Calculated properties

Crystal  Symmetry  System  Functional  Remark  Result  experiment
HfSiC₂  P6̄m2  -  rev-vdW-DF2  -  formation energy from the elements 0.4 eV/atom  -
antifluorite Mg₂Ge  -  at 0.5 GPa  HSE06@PBE  -  calculated band gap 0.5 eV  Mg2Ge (Fm-3m) at ambient pressure: band gap = 0.57 eV (optical indirect gap)
HfCrN₂  P6̄m2  -  SevenNet-0 (machine-learned potential)  -  formation energy from the elements -0.9 eV/atom  -
ellisite (Tl₃AsS₃)  R3m  -  rSCAN  -  formation energy from the elements -0.4 eV/atom  -
PrNi2Hg  Pnma  -  PBE  -  formation energy from the elements -0.2 eV/atom  -
Pb₂SSe  R3̄m  at 1.5 GPa  PET-OMat-S (machine-learned potential)  -  lowest optical phonon frequency at Γ (imaginary shown as negative) 51.83 1/cm  -
VSi  Amm2  -  r²SCAN  -  cell volume per atom 13 A^3/atom  -
CuIrAl  Pmmm  -  PBEsol  -  bulk modulus B0 159 GPa  -
WC-type MoC  -  -  PBEsol  -  cell volume per atom 10 A^3/atom  -
Sr₂ZrTiO₆  P4/mbm  -  PBE  doubtful  electron effective mass m* 0.69 m_e  -
BeO  P4₂/mnm  -  r²SCAN  -  static dielectric constant 7  BeO (P63mc): static permittivity = 6.4 (ceramic, 298 K)
In₂GaAs₃  Imm2  -  PBEsol  -  formation energy from the elements -0.2 eV/atom  -
W₂Ta  P3̄m1  on the lattice of W2Mo  LDA (VWN)  doubtful  Fermi-surface average of vF 7.868 10⁵ m/s  -
TaTi3Si4  Pmmm  -1.2% biaxial strain in the (100) plane  MACE-MPA-0 (machine-learned potential)  -  cell volume per atom 15 A^3/atom  -
NbW₃C₂N₂  Pmm2  +2% biaxial strain in the (001) plane  PBEsol  -  density of states within about 0.2 eV of the Fermi energy 0.242 states/eV per atom; total energy per atom referenced to zero strain 21.64 meV/atom; mean in-plane stress (negative in compression) 16.36 GPa  -
TaSe₂  -  two-dimensional crystal, -1% biaxial strain in its plane  PBE  -  lowest optical phonon frequency at Γ (imaginary shown as negative) 126.4 1/cm  -